DFT results

Task: estimate the GGA-PBE result for hcp Zr.
Answer: atomic volume 23.3 A^3/atom
When Zr (P63/mmc) is measured, the volume is 23.28 Å³/atom (diffraction).

Task: estimate the revTPSS result for SnSi2C3 (space group P3m1, #156).
Answer: atomic volume 12.6 A^3/atom

Q: What does GGA-PBE give for Ti3Pt (space group Pm-3n) (-1.5% uniaxial strain along [111])?
A: The atomic volume is 15.9 A^3/atom.
Measurements on unstrained Ti3Pt (Pm-3n) find a volume of 15.91 Å³/atom (diffraction).

Task: estimate the GGA-PBEsol result for CuAl4 (space group Ccce, #68) (at a pressure of 5 GPa).
Answer: atomic volume 15.7 A^3/atom

Task: estimate the GGA-PBEsol result for PbHgSeTe (space group R3m).
Answer: atomic volume 27.7 A^3/atom

Task: estimate the PET-OMat-S (machine-learned potential) result for ordered GaP0.2As0.8 (space group R3m, #160).
Answer: atomic volume 23.2 A^3/atom

Task: estimate the GGA-PBEsol result for Hf3Mo2N5 (space group R-3m, #166).
Answer: atomic volume 10.7 A^3/atom

Q: What does r²SCAN give for Ti3MoAl8 (space group Imm2, #44) (biaxially strained by +1.5% in the (001) plane)?
A: The atomic volume is 15.8 A^3/atom.